{"formula": "CdSn2O3(100) surface", "sg": "C2/m", "case": "4.6 Å film", "xc": "PBE0@PBE", "ionization potential [eV]": 5.36}
{"formula": "ordered CsPbBr2.75Cl0.25", "sg": "Pm", "xc": "DFT (LDA)", "electron effective mass m* [m0]": 0.69}
{"formula": "double hexagonal close-packed La", "xc": "WC", "average DOS within approximately ±0.2 eV of the Fermi level [states/eV per atom]": 1.667}
{"formula": "B1 VC(001) surface", "case": "14.6 Å film", "xc": "DFT-PBE", "average DOS within approximately ±0.2 eV of the Fermi level [states/eV per atom]": 0.598}
{"formula": "SiSSe", "sg": "P3m1", "case": "sheet, 2 layers", "xc": "r2SCAN+D3(BJ)", "computed minimum direct energy gap [eV]": 1.562}
{"formula": "bcc In(111) surface", "case": "6.4 Å film", "xc": "DFT-PBEsol", "work function [eV]": 4.01, "measured": "In (I4/mmm): work function 4.12 eV"}
{"formula": "MgGeN2(11-20) surface", "sg": "P3m1", "case": "9.6 Å film", "xc": "DFT-PBEsol", "specific surface energy [J m⁻²]": 1.18}
{"formula": "ordered TiSTe0.25Se0.75", "sg": "P3m1", "xc": "r2SCAN+D3(BJ)-ATM+SOC", "average DOS within approximately ±0.4 eV of the Fermi level [states/eV per atom]": 0.269}
{"formula": "ordered InGa0.5Al0.5O3", "sg": "R3", "case": "Ga-site Zn, 1 in 4", "xc": "DFT-PBE", "maximum spin magnetic moment on a single atom [Bohr magnetons]": 0.079}
{"formula": "LiCoSc2", "sg": "Fm-3m", "xc": "DFT (r2SCAN)", "average DOS within approximately ±0.4 eV of the Fermi level [states/eV per atom]": 0.633}
{"formula": "Co", "case": "film with its surfaces parallel to the (111) planes, about 8 Å thick", "xc": "MS2", "work function [eV]": 4.93}
{"formula": "FeNi3O4", "sg": "Pm-3m", "xc": "revTPSS", "remark": "not the ground state", "maximum spin magnetic moment on a single atom [Bohr magnetons]": 3.806}
{"formula": "NbP", "sg": "P-6m2", "case": "neutral P vacancy, 36-atom cell", "xc": "WC", "remark": "doubtful: the average over energy may be far from the value at the Fermi level itself, and can even change the other way", "average DOS within approximately ±0.4 eV of the Fermi level [states/eV per atom]": 0.365}
{"formula": "HgMgTe2", "sg": "R3m", "case": "(11-20) surface, 4.6 Å film", "xc": "DFT (LDA)", "electron affinity χ [eV]": 3.82}
{"formula": "Ga6As3PN2", "sg": "P1", "xc": "r2SCAN+rVV10", "remark": "doubtful: it includes the strain energy of another functional's geometry", "heat of formation [eV atom⁻¹]": -0.42}
{"formula": "hcp Y(10-10) surface", "case": "9.3 Å film", "xc": "DFT (r2SCAN)", "work function [eV]": 3.37, "measured": "Y (hcp, P63/mmc): work function 3.1 eV (polycrystal)"}
{"formula": "Al3V3C4O4", "sg": "Pm", "case": "neutral C-site vacancy (site 2 of 4), 28-atom cell", "xc": "optB88-vdW", "spin polarisation near the Fermi level [%]": 48.98, "net spin magnetic moment per cell [Bohr magnetons]": 5.783, "maximum spin magnetic moment on a single atom [Bohr magnetons]": 1.470}
{"formula": "NiO", "sg": "P42/mmc", "case": "(101) surface, 12.1 Å film", "xc": "PBEsol+U", "electron affinity χ [eV]": 4.83, "measured": "NiO (Fm-3m): electron affinity 1.8 eV (given as conduction band level)"}
{"formula": "FeCo6Pt7", "sg": "P4/mmm", "case": "Pt-site Pb (site 3 of 4), 7.14% Pb", "xc": "DFT-PBE", "average DOS within approximately ±0.4 eV of the Fermi level [states/eV per atom]": 1.147, "spin polarisation near the Fermi level [%]": -60.75, "net spin magnetic moment per cell [Bohr magnetons]": 32.54, "maximum spin magnetic moment on a single atom [Bohr magnetons]": 2.993}
{"formula": "ordered MoS0.25Se1.75", "sg": "P3m1", "case": "neutral Mo-site vacancy (site 4 of 4), 36-atom cell", "xc": "LAK", "remark": "doubtful: the moment doesn't fit the electron count, so bands are partly filled on this k-mesh", "net spin magnetic moment per cell [Bohr magnetons]": 0.750, "maximum spin magnetic moment on a single atom [Bohr magnetons]": 0.144}
{"formula": "Bi5SbSe6", "sg": "P3m1", "case": "Bi-site Pb (site 3 of 5), 1 in 15", "xc": "vdW-DF-cx", "remark": "doubtful: it includes the strain energy of another functional's geometry", "substitution energy [eV]": -0.36}
{"formula": "Al6Sb2PAs3", "sg": "P31m", "xc": "DFT-PBEsol", "electron effective mass m* [m0]": 0.13}
{"formula": "ordered Mg0.5Zn0.5O(11-20) surface", "sg": "R-3m", "case": "4.6 Å film", "xc": "DFT-PBE", "average distance from each atom to its closest neighbor [Å]": 2.028, "film thickness t from the outermost nuclear positions [Å]": 2.955, "shortest interatomic distance d_min [Å]": 2.006}
{"formula": "YNbO4(100) surface", "sg": "P21", "case": "5.1 Å film", "xc": "DFT-PBE", "remark": "doubtful: it includes the strain energy of another functional's geometry", "specific surface energy [J m⁻²]": 0.93}